Computed values

Co2GeSi (Pmn21) by DFT-PBEsol => volume per atom 12.0 A^3/atom
beta1-NiZn by DFT-PBE => volume per atom 12.1 A^3/atom [experiment: volume = 12.19 Å³/atom (diffraction)]
MnFeNi2 (Pmmm, #47) by DFT-PBE => volume per atom 11.8 A^3/atom
Ge4Se3Te (Pm, #6), -1% biaxial strain in the (001) plane by vdW-DF-cx => volume per atom 24.4 A^3/atom
Ca2LuTaO6 (P4/mmm, #123) by vdW-DF-cx => volume per atom 13.7 A^3/atom
CoAl2O4 (Fd-3m) by DFT-PBEsol => volume per atom 9.4 A^3/atom
YAlO3 (Imma) by SevenNet-0 (machine-learned potential) => volume per atom 10.4 A^3/atom [experiment: YAlO3 (P63/mmc): volume = 12.34 Å³/atom (diffraction)]
rocksalt GeS (Fm-3m, #225) by DFT-PBEsol => volume per atom 18.9 A^3/atom [experiment: GeS (Pnma): volume = 20.54 Å³/atom (diffraction)]
calcite-type GaBO3 (R-3c), -2.4% biaxial strain in the (0001) plane by PET-MAD-S 1.6 (machine-learned potential) => volume per atom 8.3 A^3/atom [experiment: unstrained GaBO3 (R-3c): volume = 8.53 Å³/atom (100 K, diffraction)]
TaW5N6 (Pm, #6), +0.8% biaxial strain in the (001) plane by DFT-r2SCAN => volume per atom 10.4 A^3/atom
21R-SiC by EDIP (force field) => volume per atom 10.4 A^3/atom [experiment: SiC (P3m1): volume = 10.34 Å³/atom (diffraction)]
HoV9Ge4 (I4/mcm, #140) by DFT-PBE => volume per atom 15.7 A^3/atom
HgZnSSe (R3m, #160) by DFT-PBEsol => volume per atom 23.8 A^3/atom
10H-ZnS by DFT-PBEsol => volume per atom 19.2 A^3/atom [experiment: volume = 19.76 Å³/atom (10-layer polytype, diffraction)]
Sr2TiRuO6 (I4/m), +3% uniaxial strain along [001] by DFT-r2SCAN => volume per atom 12.2 A^3/atom
Ta2VC3 (Immm, #71) by DFT-PBEsol => volume per atom 10.4 A^3/atom